PBE+D3(BJ) predicts that ordered Ga$_{0.625}$Al$_{0.375}$S in P3m1 has an effective mass of electrons of 0.66 mₑ.
SCAN gives Ge$_3$C in P3m1 a DOS near E$_F$ (about ±0.2 eV) of 0.165 states/eV per atom and a ⟨v$_F$⟩ of 4.486 10⁵ m/s.
In the lab, HfSiO4 (hafnon (zircon structure), I41/amd) shows a formation enthalpy of -2050.6 kJ/mol (298 K, drop solution calorimetry). MACE-MPA-0 (machine-learned potential) gives HfSiO$_4$ in R-3m a ΔE$_f$ of -3.20 eV/atom.
GFN1-xTB (tight binding) gives ordered Sn$_{0.125}$Si$_{0.375}$Ge$_{0.5}$ in Pmm2 (+2% biaxial strain parallel to (001)) (remark: without LO-TO splitting) a maximum zone-center phonon frequency (no LO-TO splitting) of 330 cm-1.
When unstrained LaAlO3 (R-3c) is measured, the band gap is 5.6 eV (single crystal, optical measurement). DFT (PBE) predicts that cubic LaAlO$_3$ in Pm-3m ((001) biaxial strain, ε$_∥$ = +2.25%, ε$_⊥$ = 0) has a theoretical minimum direct band gap of 3.443 eV.
DFT (PBE) gives Ni$_3$Zn$_3$Pb$_2$ in Pmm2 a ΔE$_f$ of 0.07 eV/atom.
DFT (PBEsol) predicts that an ultrathin sheet of VS$_2$ has a ⟨d$_{NN}$⟩ of 2.332 Å, a thickness d from the bottommost to the topmost atom of 2.961 Å, an a of 3.121 Å and an average distance from the V site to its 6 nearest neighbors of 2.332 Å.
rVV10 gives Ge$_2$ZrTiO$_6$ in Pmm2 (under 6 GPa pressure) a theoretical bandgap energy of 1.48 eV.
GW (G0W0 from PBEsol) gives CuAu-ordered Ga$_{0.5}$Al$_{0.5}$N in P-4m2 a theoretical minimum direct band gap of 4.101 eV.
In the lab, GeTe (R3m) shows a formation enthalpy of -32.64 kJ/mol (298 K). DFT (r2SCAN) gives GeTe in P6$_3$/mmc (remark: doubtful: it includes the strain energy of another functional's geometry) a ΔE$_f$ of 0.06 eV/atom.
rev-vdW-DF2 predicts that ordered GaTe$_{0.25}$Se$_{0.75}$ in P-3m1 (P-3m1 chemical order, 0% hetero-pairs) has a volume per atom of 26.4 Å3/atom.
DFT-LDA predicts that B$_2$NSb in Amm2 has a DOS near E$_F$ (about ±0.4 eV) of 0.225 states/eV per atom.
DFT (r2SCAN) gives Ir$_2$NiGe$_2$Si in P3m1 (remark: doubtful: it includes the strain energy of another functional's geometry) a ΔE$_f$ of -0.07 eV/atom.
DFT (PBEsol) gives SrRuO$_3$ in I4/mcm a ΔE$_f$ of -1.91 eV/atom.
DFT (r2SCAN) gives Pt3PdSi4 in Pm (+2.4% shear strain between [001] and [100]) a DOS near E$_F$ (about ±0.2 eV) of 0.219 states/eV per atom.
HSE06@PBE predicts that an ultrathin sheet of SnZnTe$_2$ has a theoretical bandgap energy of 1.72 eV.
GW (G0W0 from PBE) predicts that Al$_4$TeSe$_2$S in P3m1 (under +2.25% shear between [1-100] and [11-20]) has a theoretical minimum direct band gap of 2.253 eV.
DFT (r2SCAN) gives V3SiO8 in I222 a maximum site-projected spin moment of 1.220 Bohr magnetons.
SevenNet-l3i5 (machine-learned potential) predicts that CaMnF$_4$ in I4/mcm has a volume per atom of 13.3 Å3/atom.
DFT-LDA predicts that ScGa$_2$N$_3$ in P3m1 has a volume per atom of 12.0 Å3/atom.
DFT (PBE) gives ordered Rb$_{0.5}$K$_{0.5}$Cl in P4/mmm (uniaxial ε_[001] = -2.4%, ε$_⊥$ = 0) a ⟨d$_{NN}$⟩ of 3.357 Å, a minimum distance from K to its nearest neighbors of 3.333 Å and a maximum first-shell bond length around potassium of 3.340 Å.
DFT-LDA gives CrTaNb$_4$N$_6$ in P3m1 a DOS near E$_F$ (about ±0.4 eV) of 0.308 states/eV per atom and a maximum site-projected spin moment of 0.000 Bohr magnetons.
DFT (r2SCAN) gives Rb$_2$LiBiCl$_6$ in P4/mmm (remark: doubtful: it includes the strain energy of another functional's geometry) a ΔE$_f$ of -1.73 eV/atom.
Experiment gives SnO2 (P42/mnm) a volume of 11.92 Å³/atom (diffraction). DFT (PBEsol) predicts that rutile SnO$_2$ has a volume per atom of 12.2 Å3/atom.
optB88-vdW gives Cd₄SSeTe₂ in P3m1, No. 156 (remark: doubtful: the gap is so narrow that the bands may be crossed or inverted) a theoretical bandgap energy of 0.03 eV.
As measured, SrTiO3 (Pm-3m) has a formation enthalpy of -1671 kJ/mol (298 K, Kubaschewski's thermochemical tables). DFT (PBE) gives SrTiO$_3$ in Amm2 a ΔE$_f$ of -3.14 eV/atom.
DFT-LDA predicts that VHI in P6$_3$/mmc (under 4 GPa pressure) has a total magnetic moment per atom of 1.00 μB per atom.
PET-OMat-S (machine-learned potential) predicts that Li$_2$In in Cmcm has a volume per atom of 18.7 Å3/atom.
MACE-MPA-0 (machine-learned potential) predicts that ScBiFe$_2$O$_6$ in R3 has a volume per atom of 12.3 Å3/atom.
SCAN predicts that Ti2NbVO8 in C2/m (at 6 GPa) has a total magnetic moment per atom of 0.17 μB per atom.
DFT (PBEsol) gives Pb$_2$TiSnO$_6$ in Pmm2 (-1% biaxial strain parallel to (100)) an effective mass of electrons of 0.60 mₑ.
PBE+U gives MgVFeO$_4$ in Cmcm a maximum site-projected spin moment of 3.720 Bohr magnetons.